[DFT-PBEsol] Be₂CdZnTe₄ (P3m1, #156): mean atomic volume = 26 A^3/atom
[PET-OMat-S+D3(BJ) (machine-learned potential)] stannite Cu₂CdGeTe₄: mean atomic volume = 28 A^3/atom
[DFT-PBEsol] PbSi₃CGe₃ (Pmm2, #25), +3.6% biaxial strain parallel to (100): mean atomic volume = 21 A^3/atom
[DFT-PBEsol] InAl₂As₃ (Imm2, #44), -2.4% biaxial strain parallel to (001): mean atomic volume = 24 A^3/atom
[vdW-DF-C09] Sn5Ge4Si (Imm2), at 4 GPa: mean atomic volume = 27 A^3/atom
[GFN1-xTB (tight binding)] PdAg₇ (Fm3̄m, #225): mean atomic volume = 19 A^3/atom
[DFT-r2SCAN] MgHg₃SSe₂Te (Cm, #8): mean atomic volume = 29 A^3/atom
[DFT (LDA)] LiTaO₂ (P6₃/mmc, #194): mean atomic volume = 9 A^3/atom
[DFT-HSE06] ScCuO2 (P-421m): mean atomic volume = 11 A^3/atom [experiment: ScCuO2 (P63/mmc): volume = 12.78 Å³/atom (200 K, diffraction)]
[DFT-r2SCAN] Ti₂NbIr (Ama2, #40): mean atomic volume = 16 A^3/atom
[PET-OMAD-S (machine-learned potential)] Hg2Sn2BiAs3 (C2): mean atomic volume = 29 A^3/atom
[PET-OMat-S (machine-learned potential)] Ba₃Ti₂S₆ (I4/mmm, #139): mean atomic volume = 26 A^3/atom
[MS1] HgCd₃Te₄ (I4̄2m, #121): mean atomic volume = 35 A^3/atom
[r2SCAN+rVV10] InFeF₆ (P1̄, #2), uniaxial [112̄0] strain of -1%: mean atomic volume = 13 A^3/atom
[DFT-PBEsol] Ba₂SrTeS₂ (Cm, #8): mean atomic volume = 33 A^3/atom
[r2SCAN+rVV10] ZrAuIn (P63/mmc): mean atomic volume = 20 A^3/atom